Calculated properties

| Formula | Space group | System | Method | Volume [Å³/atom] | experimental value |
|---|---|---|---|---|---|
| OsSi | P63/mmc | started as NiAs type | DFT (LDA) | 14 | OsSi (P213): volume 13.22 Å³/atom (diffraction) |
| lanthanum bismuth scandium oxide LaBiSc2O6 | P-3m1 | - | SevenNet-0 (machine-learned potential) | 15 | - |
| InTe | C2/m, No. 12 | at 1.5 GPa | PBE+D3(BJ) | 29 | InTe (Fm-3m) at ambient pressure: volume 29.22 Å³/atom (diffraction) |
| PdCo$_2$NiO$_4$ | P2/m, No. 10 | -2.25% biaxial strain in the (100) plane | DFT-PBE | 10 | - |
| Pb$_2$SeTe | P$\bar{4}$m2, No. 115 | - | DFT-PBE | 45 | - |
| LiPd$_2$Sn | Fm$\bar{3}$m, No. 225 | - | DFT-PBE | 16 | volume 15.36 Å³/atom (diffraction) |
| Pb$_3$Zr$_2$HfO$_9$ | Amm2, No. 38 | - | PBE+U | 15 | - |
| PbHfO2S | P4/mmm | - | DFT-PBE | 18 | - |
| TaV2CN2 | Amm2 | - | DFT-r2SCAN | 10 | - |
| γ-brass Au$_5$Zn$_8$ | - | - | PET-OMat-S (machine-learned potential) | 16 | volume 15.32 Å³/atom (diffraction) |
| ZrHg3 | Pm-3m | - | PET-MAD-S 1.6 (machine-learned potential) | 22 | volume 20.79 Å³/atom (diffraction) |
| RuCu$_3$ | Pmmm, No. 47 | - | WC | 12 | - |